Computed values

With DFT (r2SCAN), we obtain for Ta₄GeSiN₂ [P6̄m2] an energy of formation of -0.60 eV/atom.
With vdW-DF-cx, we obtain for Ga₃In₃As₄P₂ [P3m1] an energy of formation of -0.24 eV/atom.
With r²SCAN+D3(BJ), we obtain for Sb₄Te₄I₃Cl [Cm] an energy of formation of -0.41 eV/atom.
With hybrid DFT (HSE06), we obtain for Ga₂Au₂SeS₃ [Cm] an energy of formation of -0.46 eV/atom.
Calculations on AlInMgSeS₃ [P1] with DFT (r2SCAN) yield an energy of formation of -1.18 eV/atom.
With GAM, we obtain for Hf₃TeSe₅ [P31m] (remark: doubtful: it includes the strain energy of another functional's geometry) an energy of formation of -0.74 eV/atom.
With DFT (r2SCAN), we obtain for ScYNaKSe₄ [P2/m] an energy of formation of -1.92 eV/atom.
Calculations on ZnPdMg₅ [P4/mmm] with hybrid DFT (HSE06) yield an energy of formation of -0.26 eV/atom.
Calculations on Ni₄Ti [I4/m] with DFT (r2SCAN) yield an energy of formation of -0.26 eV/atom.
With DFT-PBEsol, we obtain for TiMn₂Mg₂ [I4/mmm] (remark: doubtful) an energy of formation of 0.08 eV/atom.
Calculations on ZnAg₂GeSeTe₃ [Cm] with hybrid DFT (HSE06) yield an energy of formation of -0.29 eV/atom.
Calculations on Pt₃Pd₅Si₄ [I4̄2m] with vdW-DF-cx (remark: doubtful: it includes the strain energy of another functional's geometry) yield an energy of formation of -0.65 eV/atom.
With SevenNet-l3i5 (machine-learned potential), we obtain for WAlSe2S2 [Cmmm] an energy of formation of -0.43 eV/atom.
Calculations on TaNb₅C₃N₃ [P3m1] with hybrid DFT (HSE06) yield an energy of formation of -0.94 eV/atom.
In the lab, CuPd (Pm-3m) shows a formation enthalpy of -25.3 kJ/mol. With r²SCAN+rVV10, we obtain for B2 CuPd (remark: doubtful: it includes the strain energy of another functional's geometry) an energy of formation of -0.13 eV/atom.
With BLYP, we obtain for Te₂SeSO₈ [Cm] (remark: doubtful: it includes the strain energy of another functional's geometry) an energy of formation of -0.90 eV/atom.
With DFT (r2SCAN), we obtain for ordered Cd₀.₆Hg₀.₄S [I4̄m2] an energy of formation of -0.58 eV/atom.
With DFT-PBEsol, we obtain for Ag₂RhSc [I4/mmm] an energy of formation of -0.41 eV/atom.
With DFT (LDA), we obtain for InTlNa₂Br₄ [P2/m] (remark: doubtful: it includes the strain energy of another functional's geometry) an energy of formation of -1.30 eV/atom.
Calculations on SnHf₂SSe₅ [Cm] with PET-OMat-S+D3(BJ) (machine-learned potential) yield an energy of formation of -1.01 eV/atom.
Calculations on BaKP [F4̄3m] with hybrid DFT (HSE06) yield an energy of formation of -0.77 eV/atom.
Calculations on In₂AuTi [P4/mmm] with hybrid DFT (HSE06) yield an energy of formation of -0.24 eV/atom.
With DFT-PBEsol, we obtain for SnBaO₃ [Pnma] an energy of formation of -2.15 eV/atom.
With OFR2, we obtain for SrLiNaSiO₄ [I4̄] an energy of formation of -2.60 eV/atom.